Task: estimate the r²SCAN result for a neutral B interstitial in rhombohedral Sb (space group R-3m) (32-atom cell, from the pure elements) (remark: doubtful: it includes the strain energy of another functional's geometry).
Answer: E_f 3.01 eV

Q: What does PET-OMat-S (machine-learned potential) give for AlMnNiPd (space group P4mm)?
A: The c44 is 91.47 GPa, the VRH Poisson's ratio is 0.353, the longitudinal sound velocity vl (polycrystalline) is 5.184 km/s, the speed of sound (shear waves, polycrystal) is 2.467 km/s and the ΘD (elastic) is 347.4 K.

Task: estimate the GGA-PBE result for Au₂Cu₇Zn₃ (space group P321).
Answer: theoretical density 10.56 g cm⁻³, average distance from each atom to its closest neighbor 2.621 Å, lattice parameter along the a axis 4.666 Å, cell parameter along the c axis 8.628 Å, average distance d_avg from Cu to the 12 nearest atoms 2.668 Å and average distance d_avg from Au to the 12 nearest atoms 2.682 Å

Task: estimate the GGA-PBEsol result for NbW₄ (space group R-3m).
Answer: near-Fermi-level density of states (DOS, window half-width ≈ 0.4 eV) 0.417 states/eV per atom

Measurements on NiWO4 (P2/c) find a band gap of 2.97 eV (wolframite).
Q: What does GGA-PBE give for NiWO4 (space group P2/c)?
A: The calculated max. energy gap near EF is 0.629 eV and the calculated occupied-unoccupied gap is 0.629 eV.

Q: What does LDA give for Ge₂N₈Si₂SnZr (space group Pm)?
A: The calculated max. energy gap near EF is 2.274 eV and the calculated occupied-unoccupied gap is 2.274 eV.

Q: What does GGA-PBE give for the (11-20) surface plane of ordered PbSe₀.₅Te₀.₅ (space group R-3m) (4.5 Å thick film)?
A: The surface energy is 0.18 J/m2.

Task: estimate the GGA-PBEsol result for the (0001) surface plane of CoIr₂ (space group P-3m1) (6.4 Å thick film) (remark: doubtful).
Answer: magnetic moment 0.80 Bohr magnetons per atom

In the lab, CdTe (P63mc) shows a band gap of 1.47 eV (film, UV-Vis absorption).
Q: What does HSE06@PBE give for the (10-10) surface plane of wurtzite CdTe (space group P6₃mc) (15.8 Å thick film)?
A: The calculated band gap Eg is 1.84 eV.

Q: What does GGA-PBEsol give for calcite-type CCoO₃ (remark: not the ground state)?
A: The highest spin moment of any atom is 2.584 μ_B.

Q: What does PBE+D3 give for the (110) surface plane of ordered NaBr₀.₅Cl₀.₅ (space group P4/mmm) (14.4 Å thick film) (remark: doubtful: it includes the strain energy of another functional's geometry)?
A: The surface energy is 0.30 J/m2.

Q: What does LDA give for the (111) surface of Au3Li (space group Pm-3m) (6.9 Å film) (remark: doubtful: it includes the strain energy of another functional's geometry)?
A: The surface energy is 1.17 J/m2.